Crystal & Space group & Case & measured & Functional & Remark & Top optical phonon [cm⁻¹] \\
\hline
Ba3SrO4 & Pm-3m & +4.5% shear strain between [110] and [001] & - & PBEsol & without LO-TO splitting & 223 \\
orthorhombic CaLaAu4 & Imm2 & - & - & PBEsol & without LO-TO splitting & 183 \\
tetragonal Sr3AsClBr2 & P4/mmm & - & - & PET-MAD-S 1.6 (machine-learned potential) & without LO-TO splitting & 169 \\
cubic TiOsCoGa & F-43m & in the TiFeCoGa lattice & - & r2SCAN & without LO-TO splitting & 322 \\
KAuC2 & P42/mmc & +2.4% biaxial strain in the (001) plane, other dimensions held & unstrained KAuC2 (P4/mmm): highest zone-centre phonon = 1997 cm⁻¹ (powder, Raman) & r2SCAN & without LO-TO splitting & 1965 \\
LaAuSn & F-43m & - & - & PBEsol & without LO-TO splitting & 139 \\
tetragonal HfZrGe2As2 & P4mm & - & - & MACE-MPA-0 (machine-learned potential) & without LO-TO splitting & 212 \\
cubic La3SnO & Pm-3m & under biaxial strain of +1.6% in the (001) plane & - & PBEsol & without LO-TO splitting & 367 \\
rhombohedral AuAgCl6 & R-3 & - & - & LDA & without LO-TO splitting & 304 \\
epsilon-TiO & - & - & - & PBEsol & without LO-TO splitting & 590 \\
SrLa2Hg3 & P4/mmm & +4.5% shear strain between [100] and [001] & - & PBEsol & without LO-TO splitting & 110 \\
rhombohedral Ga3AlP3N & R3m & - & - & r2SCAN & without LO-TO splitting & 594 \\
monoclinic Ga4N3P & Pm & - & - & PBEsol & without LO-TO splitting & 619 \\
monoclinic In5GaAsPSb4 & Cm & [100] axis strained uniaxially by +1% & - & PBEsol & without LO-TO splitting & 290 \\
GaAl3N4 & Cm & - & - & PET-OMAD-S (machine-learned potential) & without LO-TO splitting & 705 \\
Cu2TeBr6 & R-3 & +2.4% uniaxial strain along [1-100] & - & r2SCAN+D3(BJ) & without LO-TO splitting & 208 \\